Simulation summary

Calculations on hexagonal boron nitride with BLYP (remark: doubtful) yield a direction-averaged hole mass mh (harmonic mean) of 1.006 m_0. With HSE06@PBE, we obtain for tetragonal Hf2SnPbO6 (P4/mmm) (at 3 GPa) a calculated lowest direct bandgap of 3.053 eV. With DFT-r2SCAN, we obtain for orthorhombic Ni3HgCs4F12 (Cmmm) a maximum site-projected spin moment of 1.770 μ_B. With DFT-PBE, we obtain for triclinic Zn5CoRh2 (P-1) a maximum site-projected spin moment of 0.970 μ_B. With r2SCAN+D3(BJ), we obtain for trigonal BiBe2I (P3m1) (remark: doubtful: the gap is so narrow that the bands may be inverted) an electron band mass of 0.27 m_0. Calculations on tetragonal MnLaPO (P4/nmm) (at 4 GPa) with DFT (LDA) yield a net spin moment of 0.0 μ_B/atom. Calculations on ilmenite-type MnSnO3 with r2SCAN+rVV10 yield a maximum site-projected spin moment of 4.512 μ_B. With DFT-PBE, we obtain for hexagonal yttrium orthoscandate (P6_3/mmc) ((0001) in-plane biaxial strain of +3%) a total energy per atom referenced to zero strain of 18.98 meV atom⁻¹ and a half-trace of the in-plane stress tensor (compression negative) of 7.082 GPa. With RPBE, we obtain for CrB-type yttrium monosilicide a cell volume per atom of 22 Å3/atom. With DFT-r2SCAN, we obtain for tetragonal AlMnY (P4/nmm) (remark: doubtful: it includes the strain energy of another functional's geometry) a ΔEf of -0.3 eV per atom. Calculations on hexagonal Pd6GeSi2 (P-62m) (uniaxial strain ε = +1% along [11-20]) with LAK yield a calculated band gap of 0.0 eV. With DFT-PBE, we obtain for trigonal Ga2LuScO6 (P-3m1) (in the unit cell of ScLuAl2O6) an average nearest-neighbor distance of 1.961 Å and a mean Ga-site bond distance (CN = 5) of 1.914 Å. Calculations on rhombohedral ZnMgO2 (R3m) (+2.4% biaxial strain in (0001), no Poisson relaxation) with DFT-r2SCAN yield an electron band mass of 0.27 m_0. Calculations on HfSiO4 (P-4m2) (at 20 GPa) with MACE-MPA-0 (machine-learned potential) yield a cell volume per atom of 9 Å3/atom. Measurements on HfSiO4 (I41/amd) at ambient pressure find a volume of 10.73 Å³/atom (diffraction). With SevenNet-l3i5 (machine-learned potential), we obtain for cubic RbPbBr3 (Pm-3m) a shear modulus (VRH average) of 7.17 GPa, an isotropic Young's modulus in the Voigt–Reuss–Hill (VRH) scheme of 19.09 GPa, an elastic tensor component C11 of 43.39 GPa, an elastic tensor component C12 of 6.58 GPa, an elastic tensor component C44 of 3.35 GPa and a Poisson's ratio (Hill) of 0.331. Calculations on cubic perovskite CsCdF3 (Pm-3m) (-1% biaxial strain in the (001) plane) with DFT-PBEsol yield a cell volume per atom of 18 Å3/atom. With PET-MAD-S 1.6 (machine-learned potential), we obtain for hcp Fe (P63/mmc) a cell volume per atom of 10 Å3/atom. When Fe (Im-3m) is measured, the volume is 11.64 Å³/atom (10 K, diffraction). Calculations on trigonal SnSi5 (P3m1) ((0001) in-plane biaxial strain of +0.5%) with DFT-PBE yield a total energy per atom referenced to zero strain of 0.617 meV atom⁻¹ and a half-trace of the in-plane stress tensor (compression negative) of 0.856 GPa. Calculations on tetragonal WGeSi (I4mm) ((001) in-plane biaxial strain of +1%) with DFT-PBE yield an electronic density of states near the Fermi level (within about 0.2 eV) of 0.166 states/eV per atom, an average vF of 4.706 10⁵ m/s, a total energy per atom referenced to zero strain of 3.866 meV atom⁻¹ and a half-trace of the in-plane stress tensor (compression negative) of 4.309 GPa. Calculations on monoclinic Hf2Se3Te (Cm) (ordered variant in P3m1) with PBE+D3(BJ) yield a density of 7.897 g/cm³ and an average nearest-neighbor distance of 2.700 Å. Calculations on rhombohedral CdPb3SSe3 (R3m) with PET-OMAD-S (machine-learned potential) yield a cell volume per atom of 26 Å3/atom. Calculations on a freestanding sheet of InSbS3 (in the unit cell of InSbSe3) with DFT-PBEsol yield a lowest zone-center optical phonon frequency (negative if imaginary) of 42.66 cm⁻¹. Calculations on trigonal Mo4SSe7 (P3m1) ((0001) in-plane biaxial strain of +1%) with r2SCAN+D3(BJ) yield a unit cell dimension a of 3.318 Å, a c lattice constant of 25.72 Å, a density of 6.560 g/cm³, an average nearest-neighbor distance of 2.513 Å, a shortest Se–X distance (X in the first shell) of 2.529 Å and a maximum first-shell bond length around selenium of 2.537 Å. Calculations on tetragonal Ti2CSe2 (I4/mmm) (in the unit cell of Ti2CS2) with r2SCAN+rVV10 yield an electronic density of states near the Fermi level (within about 0.2 eV) of 0.370 states/eV per atom. Calculations on tetragonal In2LiAgPt4 (P4/mmm) (in the unit cell of Pt4AgCuIn2) with DFT (LDA) yield an electronic density of states near the Fermi level (within about 0.2 eV) of 0.265 states/eV per atom. With PET-OMat-S (machine-learned potential), we obtain for Pb3SnS4 (P4/mmm) (+0.8% biaxial strain in the (110) plane) a cell volume per atom of 27 Å3/atom. With DFT-PBEsol, we obtain for tetragonal Au2SrAs2 (P4/nmm) an electronic density of states near the Fermi level (within about 0.2 eV) of 0.394 states/eV per atom. Calculations on trigonal ZrHf2S6 (P-3m1) with MACE-MPA-0 (machine-learned potential) yield a cell volume per atom of 20 Å3/atom. Calculations on In4SbBi3 (P4mm) with DFT-PBE yield a cell volume per atom of 31 Å3/atom. With DFT-PBEsol, we obtain for tetragonal NiRu5Ta2Ti2 (P4mm) (in the unit cell of Ti2Ta2Co5Ni) an electronic density of states near the Fermi level (within about 0.2 eV) of 0.701 states/eV per atom. With DFT-PBEsol, we obtain for monoclinic Al3Ga2Sc2N7 (Cm) a cell volume per atom of 10 Å3/atom. Calculations on Ca3GeAs (Pm-3m) with MS2 yield a bulk modulus B of 34 GPa.